DFT results

Task: estimate the DFT (PBE) result for Ge5C [P-62m] (-1% biaxial strain in the (0001) plane).
Answer: V/N 18.9 A^3/atom

Q: What does DFT (PBEsol) give for an atomically thin sheet of SbVSe4 (uniaxially strained in-plane by -1.6%, normal to a shortest lattice vector)?
A: The DOS within ~0.2 eV of E_F is 0.498 states/eV per atom, the maximum local spin moment is 0.166 μ_B, the E_strain is 1.206 meV per atom and the in-plane uniaxial stress (+ tensile, − compressive) is -0.887 N/m.

Q: What does DFT-LDA give for Nb4ZrN5 [R-3m] (keeping the Hf4ZrN5 lattice)?
A: The DOS within ~0.2 eV of E_F is 0.471 states/eV per atom.

Task: estimate the DFT (r2SCAN) result for an atomically thin sheet of InS.
Answer: computed band gap 2.24 eV

Task: estimate the PBE+D3(BJ) result for VNbSe4 [P-6m2] ((0001) in-plane biaxial strain of +0.8%).
Answer: DOS within ~0.2 eV of E_F 0.577 states/eV per atom, electron spin polarization in an energy window around E_F -17.86 %, maximum local spin moment 0.912 μ_B, E_strain 1.247 meV per atom and average in-plane stress (tensile positive) 1.450 GPa

Q: What does PET-OMAD-S (machine-learned potential) give for CaYAl8 [Cmmm] (uniaxially strained by +1.2% along [010])?
A: The V/N is 20.1 A^3/atom.

Task: estimate the GFN1-xTB (tight binding) result for an atomically thin sheet of WMoS2Se2 (+3.2% uniaxial strain along the shortest lattice vector).
Answer: E_strain 8.403 meV per atom and in-plane uniaxial stress (+ tensile, − compressive) 2.612 N/m

Task: estimate the r2SCAN0 result for AlScFe2O6 [R3].
Answer: computed band gap 5.11 eV

Task: estimate the PBE+D3 result for α-CsPbI3 [Pm-3m].
Answer: V/N 51.2 A^3/atom
Experimentally, CsPbI3 (Pnma) has a volume of 44.39 Å³/atom (293 K, diffraction).

Q: What does HSEsol give for ThO2 [Fm-3m]?
A: The computed band gap is 6.07 eV.
Experimentally, it has a band gap of 5.4 eV (fluorite (cubic), single crystal, spectroscopic ellipsometry).

Q: What does PBE+D3(BJ) give for SiO2 [Pna2_1] ((001) in-plane biaxial strain of -3%)?
A: The reciprocal of the direction-averaged inverse hole effective mass is 3.284 mₑ.

Q: What does PET-MAD-S 1.6 (machine-learned potential) give for ScNbMo2 [P2/m]?
A: The heat of formation is 0.08 eV/atom.

Q: What does DFT (PBE) give for SnPb5Si2 [P3m1] (at 1.5 GPa)?
A: The V/N is 34.8 A^3/atom.

Task: estimate the DFT (r2SCAN) result for YSc2AlN4 [Cm] ((100) in-plane biaxial strain of +0.75%).
Answer: V/N 11.8 A^3/atom

Q: What does MACE-MPA-0 (machine-learned potential) give for Pd3Cu3Sn2 [R-3m]?
A: The V/N is 15.5 A^3/atom.

Task: estimate the DFT (PBE) result for BiNbO4 [Cmmm].
Answer: CBM effective mass 0.57 mₑ